alpha-TmAlB₄ / DFT (r2SCAN) / V/N 10 Å^3/atom
CsBaAs (P4/nmm) / r²SCAN+rVV10 / V/N 44 Å^3/atom
PbSbF₅ (Imm2, #44) / r²SCAN+rVV10 / V/N 16 Å^3/atom
CaCu4Zn (P-6m2) / DFT (r2SCAN) / V/N 15 Å^3/atom
Tl₂SrS₂ (R3̄m, #166) / DFT (r2SCAN) / V/N 30 Å^3/atom
NaCl-type YbS / hybrid DFT (HSE06) / V/N 23 Å^3/atom [lab value: volume = 22.87 Å³/atom (diffraction)]
CdTeO₃ (Pnma, #62) / DFT (r2SCAN) / V/N 14 Å^3/atom
ordered Sr₀.₅Ca₀.₅O (P6₃/mmc, #194) / DFT (r2SCAN) / V/N 15 Å^3/atom
Y₆TeO₁₂ (R3̄, #148) / DFT (r2SCAN) / V/N 14 Å^3/atom
Cs₂SnBr₆ (P3̄m1, #164) / r²SCAN+rVV10 / V/N 35 Å^3/atom
ScRu₂Si₂ (I4/mmm, #139) / DFT (PBEsol) / V/N 15 Å^3/atom
Na₂Ba₃Te₂F₄ (I4/mmm, #139) / r²SCAN+rVV10 / V/N 25 Å^3/atom
SnClF (Pnma, #62) / r²SCAN+rVV10 / V/N 23 Å^3/atom [lab value: volume = 22.59 Å³/atom (diffraction)]
NaCa2Pd2 (Immm) / DFT (r2SCAN) / V/N 24 Å^3/atom
Ni₂AlGe₂ (P3̄m1, #164) / DFT (r2SCAN) / V/N 14 Å^3/atom
Be₂AlF₇ (P6₃/m, #176) / r²SCAN+rVV10 / V/N 12 Å^3/atom
Ba₆CdSn₃Nb₂O₁₈ (I4mm, #107) / DFT (r2SCAN) / V/N 14 Å^3/atom
ScNiAs (F4̄3m, #216) / r²SCAN+rVV10 / V/N 16 Å^3/atom
K2NaIrF6 (Fm-3m) / r²SCAN+rVV10 / V/N 14 Å^3/atom
orthorhombic perovskite LaGaO₃ / DFT (r2SCAN) / V/N 12 Å^3/atom [lab value: volume = 11.78 Å³/atom (diffraction)]
Be₃Pt₂Se₅ (I4̄m2, #119) / DFT (r2SCAN) / V/N 19 Å^3/atom
NaCaIBr₂ (C2/m, #12) / r²SCAN+rVV10 / V/N 34 Å^3/atom
MgCd₂TeO₆ (P2₁/c, #14) / r²SCAN+rVV10 / V/N 11 Å^3/atom
marcasite-type FeP₂ (Pnnm, #58) / DFT (PBEsol) / V/N 12 Å^3/atom
rock-salt CsH (Fm3̄m, #225) / hybrid DFT (HSE06) / V/N 33 Å^3/atom [lab value: volume = 32.40 Å³/atom (diffraction)]
Mg₂GePCl₅ (P3m1, #156) / r²SCAN+rVV10 / V/N 23 Å^3/atom
ScSiTe₃ (P3̄1m, #162) / r²SCAN+rVV10 / V/N 31 Å^3/atom
CuAlBr₄ (P4̄2c, #112) / r²SCAN+D4 / V/N 28 Å^3/atom [lab value: volume = 29.04 Å³/atom (293 K, diffraction)]
LiScPdPt (F-43m) / DFT (PBEsol) / V/N 15 Å^3/atom
BaGe₂ (P4₃32, #212) / DFT (r2SCAN) / V/N 28 Å^3/atom [lab value: BaGe2 (I41/amd): volume = 27.93 Å³/atom (diffraction)]
YPd2Ga3 (P6/mmm) / DFT (r2SCAN) / V/N 17 Å^3/atom
CsAlMo2O8 (P-3) / DFT (r2SCAN) / V/N 18 Å^3/atom [lab value: CsAlMo2O8 (P-3m1): volume = 17.87 Å³/atom (diffraction)]